Task: estimate the DFT (r2SCAN) result for RbBiCl$_{3}$F [Cm].
Answer: lowest optical-branch frequency at the BZ center (negative for an imaginary mode) 33.19 cm⁻¹, mean clamped-ion dielectric constant 2.975 and directionally averaged long-wavelength refractive index 1.725

Task: estimate the SOGGA result for MgHfGa$_{2}$ [P4/mmm].
Answer: lowest optical-branch frequency at the BZ center (negative for an imaginary mode) 128.6 cm⁻¹

Q: What does DFT (PBEsol) give for ZrSi$_{2}$O$_{6}$ [P$\bar{3}$1m]?
A: The lowest optical-branch frequency at the BZ center (negative for an imaginary mode) is 204.9 cm⁻¹, the mean clamped-ion dielectric constant is 4.230, the average lattice thermal conductivity at 300 K is 19.14 W m⁻¹ K⁻¹, the phonon thermal conductivity perpendicular to the c-axis at 300 K is 20.64 W m⁻¹ K⁻¹, the κ$_{ph}$ ∥ c at 300 K is 16.15 W m⁻¹ K⁻¹ and the isotopically pure lattice thermal conductivity κ$_{pure}$ at 300 K, averaged over x, y and z is 19.57 W m⁻¹ K⁻¹.

Q: What does hybrid DFT (HSE06) give for zinc-blende GaAs [F-43m] (+6.75% shear strain between [001] and [110])?
A: The lowest optical-branch frequency at the BZ center (negative for an imaginary mode) is 256.6 cm⁻¹.

Q: What does DFT (PBEsol) give for Sn$_{2}$HfGeAs$_{4}$ [Cm]?
A: The lowest optical-branch frequency at the BZ center (negative for an imaginary mode) is -50.91 cm⁻¹.

Task: estimate the MACE-MPA-0 (machine-learned potential) result for Sr$_{4}$ZnCdBi$_{4}$ [Cm] (+3.6% biaxial strain in the (001) plane).
Answer: lowest optical-branch frequency at the BZ center (negative for an imaginary mode) 37.32 cm⁻¹

Q: What does DFT (r2SCAN) give for Pb$_{2}$In$_{2}$O$_{5}$ [P4/mmm]?
A: The lowest optical-branch frequency at the BZ center (negative for an imaginary mode) is -161.9 cm⁻¹.

Task: estimate the r2SCAN+D3(BJ) result for Ga7AlTe8 [P3m1].
Answer: lowest optical-branch frequency at the BZ center (negative for an imaginary mode) 11.39 cm⁻¹

Task: estimate the DFT (PBEsol) result for SrCa2Ga3 [P4/mmm].
Answer: lowest optical-branch frequency at the BZ center (negative for an imaginary mode) 75.73 cm⁻¹

Task: estimate the DFT (r2SCAN) result for Al$_{3}$BN$_{4}$ [P$\bar{4}$3m].
Answer: lowest optical-branch frequency at the BZ center (negative for an imaginary mode) 350.2 cm⁻¹, mean clamped-ion dielectric constant 4.489, directionally averaged long-wavelength refractive index 2.119 and optical birefringence (extraordinary minus ordinary) 0.000

Task: estimate the DFT (PBEsol) result for Heusler LuPd$_{2}$Sn (+1.5% shear strain between [001] and [110]).
Answer: lowest optical-branch frequency at the BZ center (negative for an imaginary mode) 74.53 cm⁻¹, electron-phonon interaction constant lambda 0.774 and 300 K electron mean free path 3.993 nm
Experimentally, unstrained LuPd2Sn (Fm-3m) has an electron–phonon coupling constant of 0.58 (polycrystal, by McMillan's formula, inverted McMillan formula from Tc and the Debye temperature).

Task: estimate the DFT (r2SCAN) result for Sr$_{2}$CoCu [R3m] (remark: doubtful: the cell isn't fully relaxed).
Answer: lowest optical-branch frequency at the BZ center (negative for an imaginary mode) -173.0 cm⁻¹

Q: What does DFT (r2SCAN) give for ZnCd$_{2}$Hg$_{3}$Te$_{6}$ [P3m1]?
A: The lowest optical-branch frequency at the BZ center (negative for an imaginary mode) is 15.49 cm⁻¹, the average lattice thermal conductivity at 300 K is 1.141 W m⁻¹ K⁻¹ and the isotopically pure lattice thermal conductivity κ$_{pure}$ at 300 K, averaged over x, y and z is 1.146 W m⁻¹ K⁻¹.

Task: estimate the DFT (r2SCAN) result for Ni$_{2}$Ge (dinickel germanide) [P6$_{3}$/mmc] (-1% biaxial strain in the (0001) plane).
Answer: lowest optical-branch frequency at the BZ center (negative for an imaginary mode) 96.65 cm⁻¹

Task: estimate the DFT (r2SCAN) result for Al$_{4}$NAs$_{2}$P [I$\bar{4}$].
Answer: lowest optical-branch frequency at the BZ center (negative for an imaginary mode) 133.5 cm⁻¹

Q: What does GFN1-xTB (tight binding) give for Ga$_{4}$BAs$_{5}$ [I$\bar{4}$m2]?
A: The lowest optical-branch frequency at the BZ center (negative for an imaginary mode) is 43.54 cm⁻¹.

Task: estimate the PET-MAD-S 1.6 (machine-learned potential) result for VRu$_{2}$Zn [P4/mmm] (-1% uniaxial strain along [110]).
Answer: lowest optical-branch frequency at the BZ center (negative for an imaginary mode) 121.5 cm⁻¹

Task: estimate the DFT (PBEsol) result for Ti$_{8}$Fe$_{2}$ZnCd [I4/mmm] (+1.5% uniaxial strain along [001], other dimensions held).
Answer: lowest optical-branch frequency at the BZ center (negative for an imaginary mode) 101.7 cm⁻¹

Q: What does DFT (PBEsol) give for CsLiAg2Te2 [P-3m1]?
A: The lowest optical-branch frequency at the BZ center (negative for an imaginary mode) is 16.72 cm⁻¹.

Task: estimate the hybrid DFT (HSE06) result for HZnOF [Pnma] (+1.5% shear strain between [100] and [010]).
Answer: lowest optical-branch frequency at the BZ center (negative for an imaginary mode) 67.33 cm⁻¹

Task: estimate the PET-OMat-S (machine-learned potential) result for GeSi$_{3}$C$_{3}$Sn [Amm2].
Answer: lowest optical-branch frequency at the BZ center (negative for an imaginary mode) 105.6 cm⁻¹

Task: estimate the rVV10 result for Se [C2/m] (at 1 GPa).
Answer: lowest optical-branch frequency at the BZ center (negative for an imaginary mode) 21.02 cm⁻¹

Q: What does MACE-MPA-0+D3(BJ) (machine-learned potential) give for HgPbZn$_{3}$S$_{3}$Te$_{2}$ [Cm]?
A: The lowest optical-branch frequency at the BZ center (negative for an imaginary mode) is 23.18 cm⁻¹.

Task: estimate the DFT (PBEsol) result for SrRuCoAs2 [I-4m2].
Answer: lowest optical-branch frequency at the BZ center (negative for an imaginary mode) 106.1 cm⁻¹, phonon-limited basal-plane resistivity at 300 K 37.14 μΩ-cm, 300 K lattice-scattering resistivity along c 50.35 μΩ-cm, electron-phonon interaction constant lambda 0.370 and 300 K electron mean free path 5.100 nm